First-principles data

Calculations on Cu2Ir (#164) ((0001) in-plane biaxial strain of -4.5%, no out-of-plane cell relaxation) with SCAN (remark: doubtful) yield a mean Fermi velocity ⟨v_F⟩ of 5.448 10⁵ m/s.
Calculations on L12 In3Sc ((111) in-plane biaxial strain of -1.5%) with SCAN (remark: doubtful) yield a mean Fermi velocity ⟨v_F⟩ of 6.146 10⁵ m/s.
Calculations on HfTiN2 (P-6m2) (+1.5% shear strain between [11-20] and [1-100]) with r2SCAN (remark: doubtful) yield a mean Fermi velocity ⟨v_F⟩ of 4.203 10⁵ m/s.
With LDA, we obtain for Heusler FeRu2Si (in the unit cell of Ru2GeSi) a mean Fermi velocity ⟨v_F⟩ of 2.820 10⁵ m/s, an electron spin polarization in an energy window around E_F of 20.51 % and a maximum spin magnetic moment on a single atom of 2.671 μ_B. Experiment gives unstrained FeRu2Si (Heusler, L21/B2, Fm-3m) an ordered moment of 3.7 μB (for Fe, 4.2 K).
Calculations on hcp Cd with LDA (remark: doubtful) yield a mean Fermi velocity ⟨v_F⟩ of 14.95 10⁵ m/s.
With PBE, we obtain for Ag (Fm-3m) a mean Fermi velocity ⟨v_F⟩ of 13.91 10⁵ m/s, a polycrystalline shear modulus in the Voigt-Reuss-Hill approximation of 27.94 GPa, an E_VRH of 76.09 GPa, a C11 of 111.6 GPa, a C12 of 81.48 GPa and a C44 of 42.21 GPa. In experiments on it, the shear modulus is 27 GPa (approximate), the Young's modulus is 80 GPa (fcc), the C11 is 119 GPa (single crystal), the C12 is 89.7 GPa (fcc, single crystal, 298 K) and the C44 is 45.4 GPa (cubic, 298 K).
Calculations on ordered ZrSi0.5Ge0.5 (#47) with PW91 (remark: doubtful) yield a mean Fermi velocity ⟨v_F⟩ of 3.928 10⁵ m/s.
Calculations on CsCl-type SnSb (Pm-3m) with vdW-DF-cx (remark: doubtful) yield a mean Fermi velocity ⟨v_F⟩ of 11.96 10⁵ m/s.
With PBE, we obtain for AlFeCo2 (#225) (in the unit cell of Co2FeSi) a mean Fermi velocity ⟨v_F⟩ of 6.247 10⁵ m/s, a maximum spin magnetic moment on a single atom of 2.701 μ_B, an isotropically averaged Drude plasma energy of 5.373 eV and a mean ρ_0 × λ over crystal directions of 12.50 10⁻¹⁶ Ω m². Experiment gives CoFe0.5Al0.5 (Pm-3m) an ordered moment of 2.68 μB (film, 10 nm, for Fe, 300 K, XMCD sum rules).
Calculations on AlCuPt2 (#123) (uniaxial strain ∥ [001]: +3.6%) with PBEsol (remark: doubtful) yield a mean Fermi velocity ⟨v_F⟩ of 5.400 10⁵ m/s.
Calculations on ZnNiS2 (#12) with PBEsol yield a mean Fermi velocity ⟨v_F⟩ of 3.050 10⁵ m/s.
With PBEsol, we obtain for ordered In0.5Ga0.5As (#166) (remark: doubtful) a mean Fermi velocity ⟨v_F⟩ of 7.946 10⁵ m/s.
Calculations on TiTe (#225) with WC (remark: not the ground state; doubtful) yield a mean Fermi velocity ⟨v_F⟩ of 2.662 10⁵ m/s.
Calculations on Al2Ni (#164) ((0001) in-plane biaxial strain of +1.5%) with MS2 (remark: doubtful) yield a mean Fermi velocity ⟨v_F⟩ of 5.862 10⁵ m/s.
With vdW-DF-cx, we obtain for Cu2Rh (#164) (remark: doubtful) a mean Fermi velocity ⟨v_F⟩ of 3.745 10⁵ m/s.
With r2SCAN+D3(BJ), we obtain for InGaNSb (R3m) (-1% biaxial strain in the (0001) plane) (remark: doubtful) a mean Fermi velocity ⟨v_F⟩ of 5.214 10⁵ m/s.
With LDA, we obtain for B2 PdMg (remark: doubtful) a mean Fermi velocity ⟨v_F⟩ of 6.246 10⁵ m/s.
Calculations on hcp In (P63/mmc) with PBEsol (remark: doubtful) yield a mean Fermi velocity ⟨v_F⟩ of 13.35 10⁵ m/s.
With r2SCAN+rVV10, we obtain for CoAgCu2 (P4/mmm) (remark: doubtful) a mean Fermi velocity ⟨v_F⟩ of 4.784 10⁵ m/s.
With PBEsol, we obtain for AuCu3-type Sn3Y (#221) (uniaxial strain ∥ [111]: -1.2%) a mean Fermi velocity ⟨v_F⟩ of 7.141 10⁵ m/s, a strain energy E_s of 0.975 meV/atom and a uniaxial normal stress (compression negative) of -0.983 GPa.
Calculations on PdCd3 (Pm-3m) (on the lattice of PdAu3) with LDA yield a mean Fermi velocity ⟨v_F⟩ of 12.44 10⁵ m/s.
With PBEsol, we obtain for hcp Ni (uniaxial strain ∥ [1-100]: +0.8%) (remark: doubtful) a mean Fermi velocity ⟨v_F⟩ of 1.945 10⁵ m/s.
With rSCAN, we obtain for AlZn (#227) (in the unit cell of LiAl) a mean Fermi velocity ⟨v_F⟩ of 13.67 10⁵ m/s.
Calculations on SnAuAg (#107) with PBEsol (remark: doubtful) yield a mean Fermi velocity ⟨v_F⟩ of 10.77 10⁵ m/s.